{"compound": "orthorhombic ordered W0.5Mo0.5O3", "space_group": "Pmm2, #25", "method": "PBE", "calculated bandgap [eV]": 0.27}
{"compound": "SnO2", "space_group": "C2221", "method": "PBE", "calculated bandgap [eV]": 1.94, "expt.": "SnO2 (P42/mnm): band gap = 3.64 eV"}
{"compound": "orthorhombic ordered Hf0.75Zr0.25O2", "space_group": "Pmm2, #25", "system": "uniaxial [010] strain of +2%", "method": "PBE", "calculated bandgap [eV]": 4.34}
{"compound": "monoclinic InGaAlN3", "space_group": "Cm, #8", "system": "+2.4% (010) biaxial strain, out-of-plane dimension fixed", "method": "r2SCAN+rVV10", "calculated bandgap [eV]": 1.18}
{"compound": "rhombohedral ordered InSe0.5S0.5", "space_group": "R3m, #160", "method": "PBE+D3(BJ)", "calculated bandgap [eV]": 0.48}
{"compound": "HfSiO4", "space_group": "P21", "method": "revPBE", "calculated bandgap [eV]": 4.90, "expt.": "HfSiO4 (amorphous): band gap = 6.0 eV"}
{"compound": "cubic HfSc3N4", "space_group": "Pm-3m, #221", "system": "uniaxial [001] strain of -1.5%", "method": "PBE", "calculated bandgap [eV]": 0.00}
{"compound": "orthorhombic Fe2OF3", "space_group": "Cmcm, #63", "system": "-0.5% (001) biaxial strain", "method": "PBE", "remark": "not the ground state", "calculated bandgap [eV]": 0.00}
{"compound": "hexagonal ordered W0.5Mo0.5Se2", "space_group": "P-6m2, #187", "system": "+3% (0001) biaxial strain", "method": "GW (G₀W₀@PBEsol)", "calculated bandgap [eV]": 0.99, "expt.": "W0.5Mo0.5Se2 (monolayer, P63/mmc): optical gap = 1.57 eV (monolayer, 300 K, photoluminescence)"}
{"compound": "trigonal Ru2PtAg", "space_group": "P3m1, #156", "system": "-1.5% (0001) biaxial strain", "method": "WC", "calculated bandgap [eV]": 0.00}
{"compound": "rhombohedral Sr2SiCO6", "space_group": "R32, #155", "system": "+2% (0001) biaxial strain", "method": "HSE06@PBE", "calculated bandgap [eV]": 5.04}
{"compound": "cubic Li3VS4", "space_group": "P-43m, #215", "method": "r²SCAN", "calculated bandgap [eV]": 2.18}
{"compound": "hexagonal ZrSiC2", "space_group": "P6_3mc, #186", "method": "HSE03", "calculated bandgap [eV]": 1.14}
{"compound": "4H-tin disulfide", "method": "r2SCAN+rVV10", "calculated bandgap [eV]": 1.57, "expt.": "band gap = 2.22 eV (4-layer polytype, optical absorption)"}
{"compound": "trigonal In2GaSb3", "space_group": "P-3m1, #164", "method": "LDA", "calculated bandgap [eV]": 0.00}
{"compound": "CsYCdSe3", "space_group": "Cmcm", "system": "+2% biaxial strain in the (010) plane, other dimensions held", "method": "PBE", "calculated bandgap [eV]": 2.07, "expt.": "CsYCdSe3 (Cmcm): optical gap = 2.54 eV (for light along the 11.1 Å axis, at an unstated temperature, by optical absorption, on a single crystal)"}